First-principles data

## layered LiMoO2 [R-3m], (11-20) surface, t_film = 4.1 Å
GGA-PBEsol results
density of electronic states g(E) within roughly 0.2 eV on either side of the Fermi level: 0.500 states/eV per atom

## B2Ba2CaO6 [C2/m]
GGA-PBEsol results
formation energy: -2.93 eV per atom

## R-diniobium pentoxide, (1 0 0) surface, t_film = 6.5 Å
GGA-PBE results
surface energy γ: 0.62 J m-2

## N2NbTi [I4_1/amd]
PET-MAD-S 1.6 (machine-learned potential) results
formation energy: -1.57 eV per atom

## GeSi5 [P-3m1], neutral Ge-on-Si antisite (site 1 of 5), 48-atom cell, Ge-rich
GGA-PBE results
energy of formation: 0.09 eV

## diamond cubic Si [Fd-3m], (111) surface, 9.5 Å film, hydrogen-capped
GGA-PBEsol results
IP: 4.79 eV

## bcc Fe [Im-3m], (001) surface, 14.2 Å film
GGA-PBE results
workfunction: 3.88 eV
expt.: work function 4.67 eV ((001) face)

## Al3GaAs4 [P-43m]
MACE-MPA-0 (machine-learned potential) results
bulk modulus K: 79 GPa

## tungsten(IV) sulfide, 2D sheet
GGA-PBE results
calculated band gap: 1.94 eV

## rutile HfO2 [P42/mnm], (001) surface, 14.6 Å film
HSE06@PBE results
calculated Eg^dir: 5.189 eV
expt.: bulk HfO2 (phase not stated): smallest direct gap 5.9 eV

## ZrSn3S8 [C2/m]
r2SCAN+D3(BJ) results
calculated width of the largest electronic gap close to EF: 0.576 eV
calculated electronic gap between occupied and empty levels: 0.576 eV

## Ba2O2PbSnSr4 [P-4m2]
LDA results
cell volume per atom: 27.5 Å³/atom